Simulation summary

DFT (PBEsol) run on Sr2Ga3Al (P-6m2) finished: computed band gap = 0.00 eV
DFT (PBEsol) run on SnGeSe4 (Cmmm) finished: computed band gap = 0.00 eV
hybrid DFT (HSE06) run on Ti3Pt (Pm-3n), at 3 GPa finished: computed band gap = 0.00 eV; vs lab value: Ti3Pt (Pm-3n) at ambient pressure: band gap 0 eV (a metal, no gap)
DFT (r2SCAN) run on rocksalt niobium monocarbide (Fm-3m), -1% biaxial strain in the (110) plane finished: computed band gap = 0.00 eV; vs lab value: unstrained NbC (NaCl type, Fm-3m): band gap 0 eV (a metal, no gap)
hybrid DFT (HSE06) run on BiNbO4 (bismuth niobate) (Cmc21) finished: computed band gap = 3.74 eV; vs lab value: BiNbO4 (phase not stated): band gap 3.5 eV
DFT (r2SCAN) run on LiAlSe2 (P-3m1), on the lattice of LiAlS2 finished: computed band gap = 2.24 eV; vs lab value: unstrained LiAlSe2 (Pna21): band gap 3.6 eV (powder, optical band gap)
hybrid DFT (HSE06) run on CsHF2 (cesium hydrogen difluoride) (R-3m) finished: computed band gap = 8.08 eV
PBEsol+DMFT run on Ru3IrNi2 (P3m1) finished: computed band gap = 0.00 eV
MS0 run on TiTe2 (titanium ditelluride) (R3m) finished: computed band gap = 0.00 eV; vs lab value: TiTe2 (P-3m1): band gap 0 eV (metallic, no gap)
SCAN run on Ta3ZrN4 (P-6m2) finished: computed band gap = 0.00 eV
r2SCANh run on Sn4SiGe3 (Cm), +0.5% uniaxial strain along [001] finished: computed band gap = 0.20 eV
r2SCAN+D4 run on Ga2TeS (P63mc), +2.4% biaxial strain in the (0001) plane finished: computed band gap = 0.86 eV
HSEsol run on HfZr5Al3N3 (Cm), on the lattice of HfZr5Ga3N3 finished: computed band gap = 0.00 eV
r2SCAN+D3(BJ)-ATM run on BiTaO4 (Cm) finished: computed band gap = 3.30 eV; vs lab value: BiTaO4 (phase not stated): band gap 2.6 eV
r2SCAN+rVV10 run on MoWFe8 (Cmmm) finished: computed band gap = 0.00 eV
vdW-DF-cx run on Ca4Bi2O (I4/mmm) finished: computed band gap = 0.86 eV